Simulation summary

calcium tin sulfide (CaSn$_2$S$_3$) (P$\bar{3}$m1); HISS; bulk modulus: 62 GPa
IrTi$_4$Al$_5$ intermetallic (P4/mmm); r2SCAN; a-axis length: 2.854 Å; unit-cell parameter c: 19.23 Å; theoretical density: 5.498 g/cm³; avg. NN distance r$_{NN}$: 2.759 Å
CS$_2$ (Pbcn); HSE06+D3; computed band gap: 4.08 eV
Mn$_3$FeCo$_2$ intermetallic (P4/mmm); MACE-MPA-0 (machine-learned potential); G$_{VRH}$: 93.26 GPa; Hill Young's modulus E$_H$: 231.8 GPa; C$_{11}$: 217.5 GPa; C$_{12}$: 108.2 GPa; C$_{13}$: 119.6 GPa; C$_{33}$: 223.3 GPa
Ti$_5$Pb intermetallic (Cmmm), biaxially strained by +1% in the (001) plane; PBEsol+DMFT; maximum long-time d-shell magnetic moment in the paramagnetic phase: 0.650 μ_B; largest instantaneous d-shell magnetic moment: 1.755 μ_B; effective mass enhancement: 1.393
potassium tantalum iodide (K$_2$TaI$_6$) (Fm$\bar{3}$m); MACE-MPA-0 (machine-learned potential); bulk modulus: 11 GPa
C$_{28}$H$_{32}$CdO$_9$ (C2), P = 3 GPa; LDA; computed band gap: 2.60 eV
Y2AuPd3 (P4mm), +0.5% uniaxial strain along [100]; HISS (remark: doubtful); DOS within ~0.2 eV of E$_F$: 0.298 states/eV per atom
cubic perovskite SrNbO3 (Pm-3m), +0.8% biaxial strain in the (111) plane; CHGNet 0.3.0 (machine-learned potential); V/N: 13.7 Å^3/atom; vs observed: unstrained SrNbO3 (Pnma): volume 13.07 Å³/atom (diffraction)
Mn$_{13}$CoIr$_2$ intermetallic (P4/mmm); MACE-MPA-0 (machine-learned potential); bulk modulus: 134 GPa
ordered Ca$_3$Mo$_{0.5}$W$_{0.5}$O$_6$ (R$\bar{3}$), uniaxial [11$\bar{2}$0] strain of +3%, laterally clamped; r2SCAN; computed min. direct gap: 3.057 eV
indium scandium thallium selenide (InScTl$_2$Se$_4$) (P2/m); HSE06; computed band gap: 0.00 eV